Simulation summary

crystal	symmetry	case	functional	remark	volume [Å³ per atom]	measured
Al3In2As4Sb	Cm, No. 8	-	r²SCAN	-	26.1	-
MnAu5	Cmmm	-	HSE03	-	17.4	-
Hg2Mg2Se3Te	R3m, No. 160	-2% isotropic strain within the (11-20) plane	HSE06	-	28.9	-
In4AsP3	Pm-3m, No. 221	-	GFN1-xTB (tight binding)	-	19.8	-
TlAlP2	I-42d, No. 122	-	r²SCAN+SOC	-	23.5	-
B3 zinc oxide	-	under uniaxial strain of -0.8% in the [110] direction	GGA-PBEsol	-	11.8	unstrained ZnO (P63mc): volume = 11.90 Å³/atom (293 K, diffraction)
C2Cl4S2	P21/c, No. 14	at 1.5 gigapascals	PET-OMat-S+D3(BJ) (machine-learned potential)	-	19.8	-
Ga8AuCuAg2	I4/mmm, No. 139	-	GGA-PBEsol	-	18.1	-
CrAsSiO	P4/nmm, No. 129	-	CHGNet 0.3.0 (machine-learned potential)	doubtful: it relaxed to a cell whose proportions differ from the given one's by over 8%	19.5	-
TaNa3Se3S	Cm, No. 8	-	SevenNet-0 (machine-learned potential)	-	31.7	-
Re3N	P-6m2	-	r²SCAN	-	12.2	-
AgSrAs	P63/mmc, No. 194	-	PET-OMAD-S (machine-learned potential)	-	24.1	volume = 24.55 Å³/atom (diffraction)
NbTa2TiC4	Pmm2, No. 25	-	HISS	-	10.7	-
CuLi4Si	P4/mmm, No. 123	-	AM05	-	18.5	-
PdSrF6	Fm-3m, No. 225	+1% isotropic strain within the (001) plane	LDA	-	19.2	-
Be2Si2PSb3	C2	-	PET-OMat-S (machine-learned potential)	-	22.7	-